DFT results

- ordered Hf0.5Zr0.5O2 (P-4m2): PBE lowest optical phonon at the zone centre (negative if imaginary) 62.54 cm⁻¹
- B1 calcium telluride: LDA formation energy -1.75 eV per atom [measured: formation enthalpy -263.6 kJ/mol (B1, 298.15 K)]
- GaInLu3N5 (R3m): SevenNet-l3i5 (machine-learned potential) shear modulus (Hill average) 81.48 GPa, Young's modulus (Hill average) 214.2 GPa, elastic constant C11 324.2 GPa, elastic constant C12 153.4 GPa, elastic constant C13 112.0 GPa, elastic constant C33 327.8 GPa
- ordered Hf0.25Zr0.25Ti0.5Si (Pm), +1% biaxial strain in the (001) plane: PBE longest distance from Hf to its first shell of neighbours 2.841 Å, strain normal to the (001) plane -0.831 %
- Ti2InN (P63/mmc): SevenNet-0 (machine-learned potential) volume 14.6 Å³ per atom
- Ba2O6PbZr (I4/m), +0.8% biaxial strain in the (001) plane: PBEsol lowest optical phonon at the zone centre (negative if imaginary) -42.56 cm⁻¹, mean electronic relative permittivity 5.309, long-wavelength refractive index (mean over directions) 2.304, birefringence (extraordinary less ordinary index) 0.026
- ordered Sn0.4Ge0.6Se0.4Te0.6 (Cm), +3% biaxial strain in the (001) plane: PBEsol volume 27.9 Å³ per atom
- RuNiAl2 (P4/mmm), +3.6% uniaxial strain along [001], other dimensions held: LAK theoretical band gap 0.00 eV
- ordered Zr0.25Ti0.75O2 (C222), -1.5% biaxial strain in the (010) plane: PBE energy relative to the unstrained cell 4.401 meV/atom, mean in-plane stress, positive in tension -3.785 GPa
- ordered PbS0.5Se0.5 (Amm2): LDA formation energy -0.59 eV per atom
- ordered Zr0.5Ti0.5Nb2Si6 (P2): r²SCAN volume 14.8 Å³ per atom
- In4GaP5 (Imm2), +3% uniaxial strain along [001]: PBEsol hole mass (harmonic mean over directions) 0.116 m_e, energy relative to the unstrained cell 4.386 meV/atom, uniaxial stress, positive in tension 2.012 GPa
- cubic aluminum arsenide: HSE06@PBE theoretical smallest direct gap 2.938 eV [measured: smallest direct gap 3.03 eV (zinc blende, 300 K)]
- Pd2Si (Fm-3m), +1.5% biaxial strain in the (001) plane, other dimensions held: PBEsol mean distance to the nearest neighbour 2.475 Å, shortest distance from Pd to its first shell of neighbours 2.475 Å, longest distance from Pd to its first shell of neighbours 2.475 Å
- B4CoFe3 (Imm2): MACE-MPA-0 (machine-learned potential) formation energy -0.37 eV per atom
- Co3Ge2SiTi3 (P-6): r²SCAN+rVV10 net magnetic moment 0.18 μB per atom
- MnS (P63/mmc), at 15 GPa: PBEsol net magnetic moment 0.00 μB per atom
- CoFeMn (I4mm): MEAM (force field) elastic constant C44 75.75 GPa, Poisson's ratio (Hill average) 0.355, longitudinal speed of sound in a polycrystal 5.577 km/s, transverse speed of sound in a polycrystal 2.647 km/s, elastic Debye temperature 391.1 K
- Co3Fe (Pmm2), -1% biaxial strain in the (010) plane: PBE lattice constant a 2.484 Å, lattice constant b 4.138 Å, lattice constant c 4.269 Å, density 8.804 g/cm³, mean distance to the nearest neighbour 2.462 Å, shortest distance from Fe to its first shell of neighbours 2.469 Å
- SnPtS4 (P3m1): PBE+D3(BJ) static dielectric constant 15.0
- Y2C3 (I-43d), -1% uniaxial strain along [111]: PET-OMat-S (machine-learned potential) volume 14.0 Å³ per atom
- Ba3SrTe4 (Pm-3m), -1% uniaxial strain along [110]: PBEsol (remark: without LO-TO splitting) highest zone-center phonon frequency 113 cm⁻¹
- HfSTe3W (P-3m1): rev-vdW-DF2 volume 25.5 Å³ per atom
- O6ScSr2Ta (R-3): PBEsol mean electron effective mass 0.73 electron masses
- OPb6 (P-31c), -2% biaxial strain in the (0001) plane: PBEsol density of states within about 0.4 eV of the Fermi level 0.436 states/eV per atom, mean in-plane stress, positive in tension -1.209 GPa
- NbW6 (C2/m), +1% biaxial strain in the (001) plane: PBE volume 16.6 Å³ per atom
- ordered Ca0.5Sr0.5SnO3 (P4/mmm): MACE-MPA-0+D3(BJ) (machine-learned potential) formation energy -2.41 eV per atom
- EuGeN2 (P3m1), -2% biaxial strain in the (0001) plane: PBEsol theoretical band gap 0.00 eV
- Zn6SSe5 (Cm): HSE06@PBE theoretical band gap 2.39 eV
- ordered Zr0.5Ti0.5O2 (I-4m2): PBE (remark: without LO-TO splitting) highest zone-center phonon frequency 635 cm⁻¹ [measured: Zr0.5Ti0.5O2 (zirconium titanate, Zr/Ti disordered, Pbcn): highest zone-centre phonon 790 cm⁻¹ (powder, Raman spectroscopy)]
- C4NbTa2Ti (Cmmm): MACE-MPA-0 (machine-learned potential) volume 11.0 Å³ per atom
- BeS4Zn3 (P3m1), -2% biaxial strain in the (11-20) plane: PBEsol volume 17.6 Å³ per atom